Computed values

Ga₃AsSb₂ (space group #156) was studied in SCAN, where its computed band-gap energy equals 0.00 eV.
Within HSE06@PBE, magnesium zinc oxide (MgZn₂O₃) (space group #8) (+2% uniaxial strain along [010]) is found to have a computed band-gap energy of 3.11 eV. As measured, MgZn2O3 (alloy, P63mc) has a band gap of 3.99 eV (film, optical transmission).